Cd2HgZnS4 (P3m1) by rMS-RPBEl -> volume 24.7 Å³ per atom
BaSrAg2P2 (P-3m1), -1.2% isotropic strain within the (0001) plane by DFT (r2SCAN) -> volume 24.3 Å³ per atom
AgAu5In2 (I4/mmm) by DFT (r2SCAN) -> volume 18.4 Å³ per atom
L12 Pt3Co by DFT (r2SCAN) -> volume 14.5 Å³ per atom [experiment: volume 14.06 Å³/atom (diffraction)]
Rb3YCl6 (R-3) by DFT (LDA) -> volume 31.5 Å³ per atom
BeCd3TeSe3 (R3m) by MACE-MPA-0+D3(BJ) (machine-learned potential) -> volume 26.6 Å³ per atom
K3Cu3As2 (R-3m) by hybrid DFT (HSE06) -> volume 25.3 Å³ per atom
RbIO3 (R3c) by PET-OMAD-S (machine-learned potential) -> volume 17.8 Å³ per atom [experiment: RbIO3 (Pm-3m): volume 18.47 Å³/atom (diffraction)]
ZrO2 (Pbca) by DFT (r2SCAN) -> volume 13.4 Å³ per atom [experiment: ZrO2 (P21/c): volume 11.74 Å³/atom (diffraction)]
Si (Ia-3) by hybrid DFT (HSE06) -> volume 18.1 Å³ per atom [experiment: volume 18.26 Å³/atom (diffraction)]
CsIrS2 (R-3m) by DFT (r2SCAN) -> volume 25.9 Å³ per atom
hcp Hf (P63/mmc), +1% biaxial strain in the (10-10) plane by HSEsol -> volume 22.4 Å³ per atom [experiment: unstrained Hf (P63/mmc): volume 22.38 Å³/atom (diffraction)]
TiTe2 (I4/mmm) by SCAN+rVV10 -> volume 25.1 Å³ per atom [experiment: TiTe2 (P-3m1): volume 26.76 Å³/atom (diffraction)]
Hf3Rh6Zn2Ga (Immm) by TM -> volume 15.0 Å³ per atom
SnGe4C (Imm2), at a pressure of 3 GPa by DFT (r2SCAN) -> volume 19.8 Å³ per atom
MgGeSe2 (P-3m1) by vdW-DF-cx -> volume 22.4 Å³ per atom
In4NP2As (Pmm2) by TM -> volume 23.1 Å³ per atom
CsRb2KF4 (Imm2) by PBE0 -> volume 24.3 Å³ per atom
Hf4IrAu (P4/mmm) by hybrid DFT (HSE06) -> volume 19.7 Å³ per atom
alpha-AuTi3 (Pm-3m) by MS-B86bl -> volume 16.7 Å³ per atom [experiment: volume 17.83 Å³/atom (diffraction)]
LaO2 (I41/amd) by optB88-vdW -> volume 21.3 Å³ per atom
TaMo5 (Cmmm), at 15 GPa by PET-OMat-S (machine-learned potential) -> volume 15.3 Å³ per atom
NiAgIn4 (P4/mmm) by rMS-RPBEl -> volume 21.7 Å³ per atom
SrPdCd4 (P-6m2) by HISS+SOC -> volume 23.8 Å³ per atom
ZrAgPdAl (F-43m) by DFT (LDA) -> volume 16.5 Å³ per atom
NbRhBi (F-43m) by hybrid DFT (HSE06) -> volume 20.6 Å³ per atom
FePt2Ni (C2/m) by DFT (r2SCAN) -> volume 13.5 Å³ per atom
VRh (P2/m), +2% biaxial strain in the (001) plane by PET-OMat-S (machine-learned potential) -> volume 14.0 Å³ per atom [experiment: unstrained VRh (P4/mmm): volume 13.58 Å³/atom (diffraction)]
AgTaWMo (Pmmm) by DFT (PBEsol) -> volume 16.2 Å³ per atom
Sr2CaInN3 (P4/mmm) by DFT (r2SCAN) -> volume 19.2 Å³ per atom
NbPd2 (Immm) by PET-MAD-S 1.6 (machine-learned potential) -> volume 15.6 Å³ per atom
ZnCu2SnTe3Se (Cm) by DFT (PBEsol) -> volume 26.6 Å³ per atom